Calculated properties

Within PET-OMat-S (machine-learned potential), Br(Se) (site 1 of 2) in Na2Ga2Se3 (C2/m, #12) (1 in 12) is found to have a substitution energy of 0.14 eV. Mo3WS4Se4 (R3m) was studied in r2SCAN meta-GGA, where its computed band gap equals 0.95 eV. Within DFT (PBEsol), a neutral Cu interstitial in wolframite InTaO4 (P2/c) (24-atom cell, from the pure elements) (remark: doubtful: it includes the strain energy of another functional's geometry) is found to have a defect formation energy of 3.72 eV. a (001)-oriented alpha-cristobalite SiO2 surface (P4_12_12, #92) (5.3 Å film) was studied in DFT-LDA, where its computed smallest direct gap equals 3.339 eV. In experiments on bulk SiO2 (P42/mnm), the optical gap is 8.75 eV (single crystal, 290 K, optical absorption threshold). MgZnHg6SeSTe6 (R3m, #160) was studied in MACE-MPA-0 (machine-learned potential), where its elastic Debye temperature equals 152.5 K. Within DFT (PBE), S(N) (site 1 of 4) in Ge2SiN4 (P2_1/m, #11) (1 in 16) is found to have a lattice constant a of 8.110 Å, a lattice constant b of 3.078 Å, a lattice constant c of 8.148 Å, a mean distance from the doped site to its 3 nearest neighbours of 2.224 Å and a change in volume per atom of 6.162 %. 3C-SiC (F-43m) was studied in DFT (PBE), where its shear modulus (Hill average) equals 191.6 GPa, its Young's modulus (Hill average) equals 442.3 GPa, its Poisson's ratio (Hill average) equals 0.154, its longitudinal speed of sound in a polycrystal equals 12.13 km/s, its transverse speed of sound in a polycrystal equals 7.756 km/s and its elastic Debye temperature equals 1160 K. In the lab, it shows a shear modulus of 186 GPa (β), a Young's modulus of 466 GPa (β (cubic), bulk value), a Poisson's ratio of 0.19 (β), a longitudinal speed of sound of 11.2 km/s (cubic) and a Debye temperature of 1200 K (3C). In the lab, SiC (phase not stated) shows a transverse speed of sound of 7.54 km/s (ceramic, armour-grade tile, density 3.152 g/cm3, ultrasonic). Within DFT (PBE), a neutral Ge-on-Si antisite (4-fold site) in Si2CGe (P63mc) (32-atom cell) is found to have a mean outward shift of the defect site's first shell of neighbours of 0.058 Å and a largest shift of a host atom of 0.068 Å. CaMgGe2Si2 (R3m, #160) was studied in DFT (PBEsol), where its energy of formation equals -0.22 eV/atom. The (100) surface of rutile TiO2 (P42/mnm) (11.5 Å film) was studied in PW91, where its ionization energy equals 7.70 eV. In experiments on TiO2 (P42/mnm), the ionisation energy is 8.2 eV ((110) face). Within r2SCAN meta-GGA, a (010)-oriented Sn2Si3CGe4 surface (Imm2, #44) (4.0 Å film) (remark: doubtful) is found to have a density of states within about 0.2 eV of the Fermi level of 0.310 states/eV per atom. Neutral V(B) in CrB-type TaB (28-atom cell) was studied in DFT (PBEsol), where its largest shift of a host atom equals 0.056 Å.